| Crystal | Space group | System | Functional | Remark | Result | measured |
|---|---|---|---|---|---|---|
| t-tellurium | - | (0001) plane strained biaxially by -1% | DFT-PBE | doubtful: the gap is so narrow that the bands may be crossed or inverted | calculated minimum direct band gap 0.125 eV | unstrained Te (P3121): band gap 0.33 eV (298 K) |
| SrCa2CrBi3 | Cmce | - | DFT-PBE | - | ΔE_f -0.47 eV atom⁻¹ | - |
| w-boron nitride | - | (0001) plane strained biaxially by -0.75% | non-SCC DFTB (tight binding) | without LO-TO splitting | maximum zone-center phonon frequency (no LO-TO splitting) 974 cm⁻¹ | unstrained BN (hexagonal, AA' stacking, P63/mmc): highest zone-centre phonon 1366 cm⁻¹ (Raman spectroscopy) |
| hexagonal MnBi (manganese bismuth) | #194 | - | revTPSS | - | average DOS within approximately ±0.2 eV of the Fermi level 0.447 states/eV per atom; mean Fermi speed 5.888 10⁵ m/s; near-E_F spin polarization 5.17 %; maximum atom-resolved spin moment 3.495 μ_B | ordered moment 3.8 μB (powder, for Mn, 293 K, form factor extrapolated to H = 0, neutron diffraction) |
| rhombohedral Co3IrSi4 | #146 | under uniaxial strain of +2% in the [0001] direction | DFT-PBE | - | lowest Γ-point phonon frequency excluding acoustic modes (imaginary reported as negative) 126.8 cm⁻¹ | - |
| L12 Ni3Pt | #221 | lattice fixed to that of MnNi3 | rSCAN | - | average DOS within approximately ±0.2 eV of the Fermi level 1.203 states/eV per atom; near-E_F spin polarization -75.51 %; maximum atom-resolved spin moment 0.856 μ_B | - |
| rhombohedral CdPbSeTe | #160 | - | DFT-HSE06 | - | calculated E_gap 0.47 eV | - |
| cubic Fe2ZnSe4 | #227 | - | PET-OMat-S (machine-learned potential) | not the ground state; without LO-TO splitting | maximum zone-center phonon frequency (no LO-TO splitting) 266 cm⁻¹ | - |
| tetragonal Al2GaInP4 | #111 | under uniaxial strain of -3.6% in the [001] direction | DFT-PBE | - | atomic volume 21.8 A^3/atom | - |
| rhombohedral ZrSc2PbO6 | #155 | - | DFT-r2SCAN | - | electron effective mass 0.76 m_e | - |
| tetragonal Hf2GeTiO8 | #111 | - | DFT-PBEsol | - | ΔE_f -3.07 eV atom⁻¹ | - |
| hexagonal Y5GaN6 | #187 | - | PW91 | - | hole effective mass m_h* harmonically averaged over directions 0.318 m_e | - |